Calculated properties

Compound & Space group & Case & experiment & Theory & Remark & Result \\
\hline
U2Nb3Al2Si2 & Pnma, #62 & - & - & DFT (r2SCAN) & the magnetic order is undecided & maximum local magnetic moment 2.03 Bohr magnetons; magnetic polarization J 0.00 T; absolute DOS spin polarization at E_F 0.00 %; FM stabilisation energy against the most favourable competing order -13 meV per magnetic atom \\
K2AuAs & Cmcm, #63 & elements: metals & - & DFT (r2SCAN) & - & lowest antisite pair formation energy 1.52 eV \\
NbSi & Cmcm, #63 & - & - & DFT (r2SCAN) & - & density 6.55 g/cm^3; E_hull (compound itself excluded from the hull) 40 meV atom⁻¹; cohesive energy (E_coh) 6.15 eV atom⁻¹; total density of states (TDOS) at E_F 0.51 per eV per atom \\
NiZnSb & F-43m & (111) surface & - & RPBE & - & RPBE adsorption energy of COOH -0.80 eV; RPBE adsorption energy of HCOO -1.35 eV; E_ads(COOH) − E_ads(HCOO) (RPBE) 0.55 eV \\
SnIrTe & P2_1/c, #14 & anion: Te & - & r²SCAN+rVV10 & - & hydrolysis reaction energy ΔE for H2Te generation 1.33 eV per H₂O \\
Ba2Fe2OSe2F2 & I4/mmm & - & volume 19.08 Å³/atom (293 K, diffraction) & DFT (r2SCAN) & - & volume 19.1 A^3/atom \\
Sr2MgOsSi2 & P4/nmm, #129 & - & - & DFT (PBEsol) & - & ΔE_f -0.40 eV atom⁻¹ \\
ZrNi8InGa6 & P4/mmm & (100) surface & - & RPBE & - & adsorption energy of atomic carbon at the GGA-RPBE level 0.98 eV \\
BaMg2Bi2 & P-3m1, #164 & - & volume 33.63 Å³/atom (diffraction) & r²SCAN+rVV10 & - & volume 33.8 A^3/atom \\
ScB4 & P4/mbm, #127 & - & - & DFT (r2SCAN) & - & volume 9.4 A^3/atom \\
CaPdSn2O6 & Cmmm, #65 & - & - & r²SCAN+rVV10 & - & incompressibility 179 GPa \\
OsC2O2I2 & Pbca, #61 & - & - & r²SCAN+rVV10 & - & net spin moment 0.00 μ_B/atom \\
Cu24As7PoS31I & Cm, #8 & - & - & r²SCANh & - & theoretical energy band gap 0.69 eV \\
CoRh2Zn & P4/mmm, #123 & - & - & DFT (r2SCAN) & - & ΔE_f -0.22 eV atom⁻¹ \\
Mg17Zn12 & I-43m, #217 & (110) surface & - & DFT (r2SCAN) & - & γ_surf 0.75 J/m^2 \\
LaMnSi3 & I4mm, #107 & - & - & SCAN & - & net spin moment 0.00 μ_B/atom \\
Sr2GeNbO6 & Fm-3m, #225 & - & - & DFT (r2SCAN) & - & volume 12.2 A^3/atom \\
Hf3N4 & Pnma, #62 & - & Hf3N4 (cubic (c-Hf3N4), I-43d): band gap 1.8 eV & DFT (r2SCAN) & - & theoretical energy band gap 0.30 eV \\
Ti2TaO5N & I4_1md, #109 & - & - & hybrid DFT (HSE06) & - & ΔE_f -2.77 eV atom⁻¹ \\
OsGe2 & Cmce & (110) surface & - & r²SCAN+rVV10 & - & γ_surf 1.36 J/m^2 \\
TaNbO5 & P2_1/m, #11 & - & - & DFT (r2SCAN) & - & ΔE_f -2.98 eV atom⁻¹ \\
Ir3BeGa2 & P4mm, #99 & (111) surface & - & DFT (r2SCAN) & - & γ_surf 1.98 J/m^2 \\
Sr13YCu27PdO28 & P1, #1 & - & - & B3LYP & - & ΔE_f -1.64 eV atom⁻¹ \\
CaSn2Ge(SO4)6 & R3 & - & - & r²SCANh & - & volume 15.1 A^3/atom \\
L12 ScPt3 & Pm-3m, #221 & non-spin-polarized & - & DFT (r2SCAN) & - & theoretical energy band gap 0.00 eV \\
Ta5Ni13Pd2 & I4/m, #87 & - & - & DFT (r2SCAN) & - & incompressibility 241 GPa \\
Mo3P & I-42m, #121 & (110) surface & - & RPBE & - & RPBE E_ads(N2, molecular) -0.51 eV \\
ScC & Pnma, #62 & (210) surface & - & DFT (r2SCAN) & - & ΔE_ads of undissociated H2 at the r²SCAN level -0.20 eV \\
Hf2Ta4Rh7Sb7 & P1, #1 & - & - & DFT (r2SCAN) & - & net spin moment 0.00 μ_B/atom \\
Y6O6(CN2)2Se & P-3m1, #164 & - & - & DFT (r2SCAN) & - & electronic part of the relative permittivity at the r²SCAN level 4.18 \\
CsLa3Pd2Te3 & P-3m1 & - & - & r²SCAN+rVV10 & - & ΔE_f -1.42 eV atom⁻¹ \\
Ca5Zn3Ge4O16 & P-1, #2 & - & - & DFT (r2SCAN) & - & net spin moment 0.00 μ_B/atom \\